- Mg-Rh-Ir compound MgRh4Ir (C2/m, #12): DFT-r2SCAN iridium electric field gradient (Vzz) -3.86 ×10²¹ V/m², Ir-site field-gradient asymmetry parameter 0.54
- CrTa2O6 (P42/mnm): DFT-r2SCAN Weiss constant θ 130 K [experiment: CrTa2O6 (P21/c): Curie-Weiss temperature -30 K (from the magnetic susceptibility, on a powder)]
- Fe-Pd-Pt compound Fe2Pd3Pt (Cmcm, #63): r2SCAN + SOC Pt orbital moment for magnetization along the c axis 0.093 Bohr magnetons, Pt orbital magnetic moment (spin quantization axis along b) 0.100 Bohr magnetons
- Ni2Pt8Ga (C2/m): r2SCAN + SOC Ni orbital magnetic moment (spin quantization axis along b) 0.008 Bohr magnetons, orbital moment of Ni with magnetisation in the [1 0 0.56] direction 0.019 Bohr magnetons
- PdAgAu (I4mm): DFT-r2SCAN palladium electric field gradient (Vzz) 0.06 ×10²¹ V/m², magnitude of the Pd quadrupole coupling constant 1.01 MHz, highest ν_NQR(Pd) 0.303 MHz
- B2 Ba4 N4 O1 (Cmce, #64), C_O defect, Δμ at the growth limit of lowest defect ΔHf: r2SCAN with HSE06 band edges formation energy at the VBM for charge state +4 -2.86 eV, formation energy at the VBM for charge state +3 -1.49 eV, formation energy at the VBM for charge state +1 1.70 eV
- Zr3Ir2PdIn2Al (Amm2): DFT-r2SCAN iridium electric field gradient (Vzz) 41.7 ×10²¹ V/m², Ir-site field-gradient asymmetry parameter 0.34, magnitude of the Ir quadrupole coupling constant 822 MHz, highest ν_NQR(Ir) 419 MHz
- Ca3SnF2 (Cmcm): r2SCAN shifted to the HSE06 gap direct absorption coefficient at 589 nm 62 per μm
- Hf-Pd-Au compound HfPd2Au4 (C2/m, #12): DFT-r2SCAN Hf-site field-gradient asymmetry parameter 0.28
- yttrium tin nitride Y3SnN (Cmcm, #63), 119Sn Mössbauer effect: DFT-r2SCAN chemical isomer shift of tin relative to SnO2 or CaSnO3 1.86 mm/s, Sn Mössbauer ΔEQ -1.59 mm/s, tin electric field gradient (Vzz) 18.8 ×10²¹ V/m², Sn-site field-gradient asymmetry parameter 0.34
- uranium boride UB12 (Fm-3m, #225): DFT-r2SCAN CIE a* -1
- Nb-Cr-Fe compound Nb2CrFe (P4/mmm, #123): DFT-r2SCAN mean spins by Hirshfeld partitioning (Cr) 0.47 μB, mean spins by Hirshfeld partitioning (Fe) 1.72 μB
- calcium tin oxide CaSnO3 (Cmcm, #63), p-type transport: HSE06 + SOC maximum power factor divided by relaxation time at 300 K 29 ×10¹⁰ W/(m K² s), maximum power factor divided by relaxation time at 600 K 48 ×10¹⁰ W/(m K² s), maximum power factor divided by relaxation time at 900 K 54 ×10¹⁰ W/(m K² s)
- manganese tin bromide MnSn2Br6 (C2/m, #12): r2SCAN + SOC Mn orbital magnetic moment (spin quantization axis along b) 0.014 Bohr magnetons, m_orb(Mn) for M ∥ [401] 0.016 Bohr magnetons
- C2H7GdO8S (P-1, #2): r2SCAN + SOC orbital moment of Gd with magnetisation in the [−0.18 1 0.10] direction 0.014 Bohr magnetons, orbital moment of Gd with magnetisation in the [0.66 0.60 1] direction 0.014 Bohr magnetons
- barium magnesium copper antimonide Ba3Mg2Cu2Sb4 (P-3m1, #164): HSE06 + SOC thermopower S (undoped, c direction, 300 K) 24 μV/K
- AgZn2AlTe4 (I-42m), Mn on Zn's site, in the growth that favours it most: r2SCAN+rVV10 with HSE06 band edges formation energy at the VBM for charge state 0 0.06 eV
- Fe-Zn compound Fe3Zn (P2/m, #10): r2SCAN + SOC orbital moment of Zn with magnetisation in the [0.09 0 1] direction -0.002 Bohr magnetons, Zn orbital magnetic moment (spin quantization axis along b) -0.002 Bohr magnetons
- PdTe on InGaAs2(001): r2SCAN with HSE06 band edges (remark: this method failed its lab check) n-SBH 0.04 eV, p-SBH 0.48 eV
- Lu(CH3ON)2(HCO2)3 (C2): DFT-r2SCAN 1D u_rms(N) at 0 K 0.081 angstrom, 1D u_rms(H) at 0 K 0.157 angstrom, 1D u_rms(Lu) at 0 K 0.034 angstrom, 1D u_rms(C) at 0 K 0.069 angstrom, 1D u_rms(O) at 0 K 0.071 angstrom
- B-Nb2O5 (C2/c, #15), Ti_Nb defect: r2SCAN with HSE06 band edges number of unpaired electrons in the +1 charge state 0.00
- Bi2OS2(001)/AlInN2(100) [wurtzite (11-20)] junction: r2SCAN+rVV10 with HSE06 band edges valence band offset Ev(Bi2OS2) − Ev(AlInN2) 1.09 eV, conduction band offset Ec(Bi2OS2) − Ec(AlInN2) -0.76 eV
- MnFeIrSi (F-43m), 193Ir Mössbauer spectrum: DFT-r2SCAN Ir Mössbauer ΔEQ 0.70 mm/s, iridium electric field gradient (Vzz) 4.53 ×10²¹ V/m², Ir-site field-gradient asymmetry parameter 0.00
- Co-Ni-Rh-Ir compound Co4NiRhIr2 (P4/mmm, #123): r2SCAN + SOC Ni orbital moment for magnetization along the c axis -0.004 Bohr magnetons, Rh orbital moment for magnetization along the c axis 0.086 Bohr magnetons, Ni orbital moment for magnetization along the a axis 0.049 Bohr magnetons, Rh orbital moment for magnetization along the a axis 0.064 Bohr magnetons